DFT results

BeZn3S4 [Amm2] by PBEsol => conduction-band effective mass 0.22 m₀
BaCuSn3 [I4mm], +0.5% biaxial strain in the (100) plane by HSE06 => minimum optical phonon frequency ω_min at the Γ point (imaginary modes negative) 64.55 cm⁻¹
SrSnS2 [P4/mmm] by PBEsol => minimum optical phonon frequency ω_min at the Γ point (imaginary modes negative) -104.4 cm⁻¹
K2NiF4-type dicalcium silicate, +0.8% uniaxial strain along [110] by r2SCAN => minimum optical phonon frequency ω_min at the Γ point (imaginary modes negative) 195.6 cm⁻¹, one-third of the trace of the high-frequency dielectric tensor 3.497, long-wavelength index of refraction (isotropic average) 1.870 [measured: unstrained Ca2SiO4 (β (larnite), P21/c): refractive index 1.715 (at 589 nm)]
Sn3Si7 [I-4m2], -1.5% uniaxial strain along [110] by r2SCAN => mean lateral strain ε_lat 0.444 %
CoAg4Sn [C2/m] by PET-OMat-S (machine-learned potential) (remark: without LO-TO splitting) => highest optical phonon frequency at Γ 173 cm⁻¹
ZrMo2Se8 [P-3m1] by optB88-vdW (remark: doubtful: the gap is so narrow that the bands may be inverted) => reciprocal of the direction-averaged inverse hole effective mass 0.504 m₀
SrTi2N3 [Immm] by HSE06 (remark: without LO-TO splitting) => highest optical phonon frequency at Γ 624 cm⁻¹
cobalt disilicide [I4/mcm] by LDA (remark: without LO-TO splitting) => highest optical phonon frequency at Γ 446 cm⁻¹
copper germanium sulfide [Imm2] by PET-MAD-S 1.6 (machine-learned potential) => volume per atom 18 A^3/atom
D022 Pd3In, +2.25% uniaxial strain along [110], other dimensions held by PBEsol (remark: without LO-TO splitting) => highest optical phonon frequency at Γ 196 cm⁻¹
AgZnInS3 [Cm] by HSE06 => crystal density 4.608 g/cm³, nearest-neighbor distance averaged over all atoms 2.395 Å, cell length a 13.36 Å, unit-cell parameter b 3.980 Å, c 5.774 Å, lattice angle β of the conventional cell 115.6 deg
LaNiO4 [P-1], +1% uniaxial strain along [001] by HISS => volume per atom 13 A^3/atom
YIn3GaN5 [R3m] by r2SCAN => reciprocal of the direction-averaged inverse hole effective mass 0.479 m₀
CsKWO2F4 [Cm] by r2SCAN => volume per atom 18 A^3/atom
Zr2As [I4/mmm], on the lattice of Ti2As by MS2 => density of states within about 0.2 eV of the Fermi energy 0.466 states/eV per atom
LaPbO2Br [I4mm], -1% biaxial strain in the (001) plane by HSE06 => theoretical bandgap 4.0 eV
Nb4C3N [P4/mmm] by MS0 => density of states within about 0.2 eV of the Fermi energy 0.377 states/eV per atom
InGa2P2As [I-4m2], at 6 GPa by DD-RSH-CAM => theoretical bandgap 1.9 eV
NbVFe [Imma] by PBEsol => volume per atom 13 A^3/atom
RbMnSe2 [I-4m2] by r2SCAN => net spin moment 1.0 μB per atom
ordered CoPSe0.5S0.5 [P21] by r2SCAN => crystal density 5.812 g/cm³, nearest-neighbor distance averaged over all atoms 2.221 Å, cell length a 5.496 Å, unit-cell parameter b 5.498 Å, c 5.500 Å, lattice angle β of the conventional cell 90.33 deg
Pb3SnS4 [R-3m] by PBEsol => minimum optical phonon frequency ω_min at the Γ point (imaginary modes negative) 39.85 cm⁻¹
ordered Zr0.5Ti0.5Te2 [P2/m] by LDA (remark: without LO-TO splitting) => highest optical phonon frequency at Γ 254 cm⁻¹
α-O [C2/m], at 3 GPa by PBEsol+D3(BJ) => largest atomic spin magnetic moment 0.809 Bohr magnetons
YSc2InN4 [Pmmm] by HSE06 => cell length a 3.280 Å, unit-cell parameter b 4.682 Å, c 6.490 Å, crystal density 5.825 g/cm³, nearest-neighbor distance averaged over all atoms 2.295 Å
Ag2CdGeSe2Te2 [Fmm2] by rVV10 (remark: doubtful: it includes the strain energy of another functional's geometry) => formation energy per atom -0.1 eV atom⁻¹
K2Li2TiTe4 [C222] by DD-RSH-CAM => theoretical minimum direct band gap 2.586 eV
lead hafnate [R3m], -1.5% biaxial strain in the (0001) plane by HSE06 => theoretical minimum direct band gap 4.146 eV, E(ε) − E(0) 6.565 meV per atom, average in-plane stress (tensile positive) -4.736 GPa [measured: unstrained PbHfO3 (perovskite, Pbam): band gap 3.4 eV (optical measurement)]
FeCoB2 [Imm2], on the lattice of FeRuB2 by OFR2 => net spin moment 0.3 μB per atom
GeBiSe3 [P-31m] by optB88-vdW => volume per atom 29 A^3/atom
Cs2Ga2As2O [C2/m], +6.75% shear strain between [100] and [010] by SevenNet-l3i5 (machine-learned potential) => minimum optical phonon frequency ω_min at the Γ point (imaginary modes negative) 41.75 cm⁻¹